Calculated properties

1. tetragonal Hf2FePtSb2 in No. 122, under biaxial strain of -2.4% in the (001) plane: r²SCAN+rVV10 volume per atom 19.1 Å^3/atom
2. rhombohedral Mg2ScSbO6 in No. 146: LAK volume per atom 11.1 Å^3/atom
3. orthorhombic YPtAlGe in No. 63, under biaxial strain of -1.5% in the (001) plane: PET-OMAD-S (machine-learned potential) volume per atom 18.7 Å^3/atom
4. triclinic CdAuF5 in No. 2: r2SCAN volume per atom 16.1 Å^3/atom
5. rhombohedral Cd4HgSe2Te3 in No. 160, at 2 gigapascals: GAM volume per atom 33.9 Å^3/atom
6. rhombohedral Mg2SnHg2S5 in No. 160, at 12 gigapascals: BEEF-vdW volume per atom 18.5 Å^3/atom
7. TaWV2C4 in C2/m: PBEsol volume per atom 9.7 Å^3/atom
8. hexagonal RhCu7 in No. 187: MACE-MPA-0 (machine-learned potential) volume per atom 13.6 Å^3/atom
9. cubic W3Pb in No. 223, under biaxial strain of +1.5% in the (111) plane: r²SCAN+rVV10 volume per atom 17.2 Å^3/atom
10. tetragonal Sr2Pd3AuBi4 in No. 115: PBEsol volume per atom 25.5 Å^3/atom
11. cubic NbCu2Al in No. 225: r2SCAN volume per atom 13.9 Å^3/atom
12. cubic Nb3Ru in No. 223: LDA volume per atom 16.3 Å^3/atom
13. tetragonal Mn4NiAl5 in No. 123, under biaxial strain of +1% in the (100) plane: PBEsol volume per atom 12.7 Å^3/atom
14. monoclinic C11H7N in No. 4, under biaxial strain of +0.75% in the (001) plane: PET-MAD-S 1.6+D3(BJ) (machine-learned potential) volume per atom 10.2 Å^3/atom [experimental value: unstrained C11H7N (P21): volume 10.20 Å³/atom (100 K, diffraction)]
15. rhombohedral Mg2HfGeO6 in No. 146, R3-ordered, unlike-pair fraction 46%: r2SCAN volume per atom 10.5 Å^3/atom
16. monoclinic RuCo2Ni2 in No. 12: vdW-DF2 volume per atom 12.4 Å^3/atom
17. trigonal Mn3NbZn8 in No. 156: PBEsol volume per atom 13.6 Å^3/atom
18. trigonal InBSb2 in No. 156: PBEsol volume per atom 24.0 Å^3/atom
19. hexagonal Ta5BSn3 in No. 193: SevenNet-0 (machine-learned potential) volume per atom 17.9 Å^3/atom
20. tetragonal LaLu5Ru4Ni2 in No. 139: HSE06 volume per atom 18.9 Å^3/atom
21. tetragonal MgSn2S2Se in No. 107: PBEsol volume per atom 23.2 Å^3/atom
22. CuS2F in C2221: PBEsol volume per atom 15.2 Å^3/atom
23. cubic CsLaTa2O6 in No. 225: MACE-MPA-0 (machine-learned potential) volume per atom 13.8 Å^3/atom
24. Fe4CoAl2 in R-3m: PBEsol volume per atom 11.2 Å^3/atom
25. rhombohedral TiV2NiSi2 in No. 166, under biaxial strain of -3% in the (0001) plane: PBEsol volume per atom 14.9 Å^3/atom
26. orthorhombic thallium(I) orthovanadate (Tl3VO4) in No. 44: PET-OMAD-S (machine-learned potential) volume per atom 19.1 Å^3/atom
27. orthorhombic SrLaAgS2Se in No. 63: MACE-MPA-0 (machine-learned potential) volume per atom 26.8 Å^3/atom
28. hexagonal Hf5AlC2 in No. 187: vdW-DF2 volume per atom 18.1 Å^3/atom
29. orthorhombic Ca2HgO3 in No. 71: MACE-MPA-0 (machine-learned potential) volume per atom 14.4 Å^3/atom
30. trigonal LaMnSbO6 in No. 149, under biaxial strain of +1% in the (0001) plane: r²SCAN+rVV10 volume per atom 13.2 Å^3/atom
31. Pb4N2Se in Cmcm: r2SCAN volume per atom 22.8 Å^3/atom
32. triclinic C12H16Cl2AuN4O2 in No. 2, at 2 gigapascals: rVV10 volume per atom 9.1 Å^3/atom